First-principles data

At the HSE03+SOC level, Hf2Mn (I4/mmm) shows a computed band gap of 0.00 eV. According to HSE, Ir5Mo (P2/m, #10) has a computed band gap of 0.00 eV. According to r²SCAN, I5In2K3 (I4/mmm, #139) has a formation energy per atom of -1.35 eV atom⁻¹. According to PET-MAD-S 1.6 (machine-learned potential), KCaAt3 (P63/mmc) (remark: without LO-TO splitting) has a highest Γ-point phonon frequency of 221 cm-1. At the GGA-PBEsol level, Ge2HfO8Sn (I-4, #82) (remark: without LO-TO splitting) shows a highest Γ-point phonon frequency of 766 cm-1. At the r2SCAN+D3(BJ)-ATM level, Al3Ga2InN6 (P3m1, #156) (remark: doubtful: it includes the strain energy of another functional's geometry) shows a formation energy per atom of -1.02 eV atom⁻¹. At the GGA-PBEsol level, Au2GeS3 (Cc, #9) shows an average Au-site bond length (4 nearest neighbors) of 2.564 Å. According to r²SCAN, Cl3CsIn (R-3, #148) has a formation energy per atom of -1.73 eV atom⁻¹. According to SevenNet-0 (machine-learned potential), NiPtPb2 (P-3m1) has a K_0 of 91 GPa. According to HSE06+D3(BJ), S7Se3Sn3Ti2 (P3m1, #156) (-0.75% [11-20] uniaxial strain) has a computed minimum vertical band gap of 0.858 eV, an E_strained − E_unstrained of 0.620 meV per atom and an axial stress under uniaxial loading (tensile positive) of -1.168 GPa. At the PET-MAD-S 1.6 (machine-learned potential) level, As4Ga5N (I-4m2, #119) shows a formation energy per atom of -0.30 eV atom⁻¹. According to GFN1-xTB (tight binding), Ge5Sn3 (Cm, #8) has a wavenumber of the lowest-lying optical phonon at the Brillouin zone centre (negative if imaginary) of 32.96 cm-1. According to GGA-PBEsol, Al7GeSr2 (P-4m2, #115) (remark: doubtful) has a phonon contribution to the c-axis resistivity at 300 K of 162.7 uOhm cm. At the HSE level, AlMn2Mo (Fm-3m, #225) (biaxial ε_∥ = -4.5%, (001) plane) (remark: doubtful) shows a computed band gap of 0.00 eV. According to DFT-LDA, C3Lu2N6 (C2/m, #12) has a computed band gap of 2.20 eV. According to MACE-MPA-0 (machine-learned potential), HfN2Sc3Sn2 (P3m1, #156) has an arithmetic mean of the Voigt and Reuss shear moduli of 71.20 GPa, a Hill-averaged Young's modulus of 177.6 GPa, an elastic modulus C11 of 217.3 GPa, an elastic modulus C12 of 80.60 GPa, an elastic modulus C13 of 66.73 GPa and an elastic modulus C33 of 193.7 GPa. At the GGA-PBEsol level, La6MoO12 (R-3, #148) (remark: without LO-TO splitting) shows a highest Γ-point phonon frequency of 710 cm-1. At the GFN1-xTB (tight binding) level, AlAs2Ga (P3m1, #156) shows an atomic volume of 22.8 Å³ per atom. According to Hartree-Fock, CdHgSe3Zn (Cm, #8) has a mixing energy relative to Hg2ZnSe3 and Cd2ZnSe3 in the P3m1 structure of 0.097 meV per atom. At the HSE level, Al2In3P5 (Imm2, #44) shows a computed minimum vertical band gap of 2.297 eV. Experimentally, Al2In3P5 (alloy, P63mc) has a band gap of 2.23 eV (nanostructure, 300 K, photoluminescence). At the GGA-PBEsol level, BaO3SSr5Te2 (Cm, #8) (remark: doubtful) shows a m_e* of 0.74 m0. According to HSE06+BSE, BaB2SnO6 (R-3) has a binding energy of the lowest Q = 0 exciton of 0.948 eV and a n_BSE(589 nm) of 1.849. At the r²SCAN level, HfAgPtZn (I-4m2) shows a bulk resistivity × MFP, basal plane of 12.09 10⁻¹⁶ Ω m² and a ρ_0 × λ (∥ c) of 12.26 10⁻¹⁶ Ω m². According to PET-OMat-S (machine-learned potential), NaO2Tb (I41/amd, #141) (biaxial ε_∥ = -1%, (001) plane) (remark: without LO-TO splitting) has a highest Γ-point phonon frequency of 403 cm-1. According to GGA-PBEsol, As2BaCaSr (Cmc21, #36) (remark: without LO-TO splitting) has a highest Γ-point phonon frequency of 241 cm-1. According to HSE, GeSi5 (Imm2) (-2.25% uniaxial strain along [010]) has a computed band gap of 0.87 eV. According to GAM, InSbTe2 (C2/m, #12) has an atomic volume of 37.0 Å³ per atom. According to PET-OMat-S (machine-learned potential), AuCu3 (Pmmm, #47) has a formation energy per atom of -0.03 eV atom⁻¹. In the lab, AuCu3 (phase not stated) shows a formation enthalpy of -27.5 kJ/mol (298 K). According to WC, LuAgZn2 (R-3m) (on the lattice of LaAgZn2) has an electronic density of states near the Fermi level (within about 0.2 eV) of 0.725 states/eV per atom and an average band velocity magnitude at E_F of 5.695 10⁵ m/s. According to GGA-PBEsol, CdMg4Se4Te (Imm2, #44) (remark: without LO-TO splitting) has a highest Γ-point phonon frequency of 310 cm-1. According to WC, Au3Cu5 (Cmmm, #65) (external pressure of 6 GPa) has an electronic density of states near the Fermi level (within about 0.2 eV) of 0.287 states/eV per atom. At the GGA-PBEsol level, Pb2GeTe2F2 (P-4m2) shows a formation energy per atom of -1.01 eV atom⁻¹.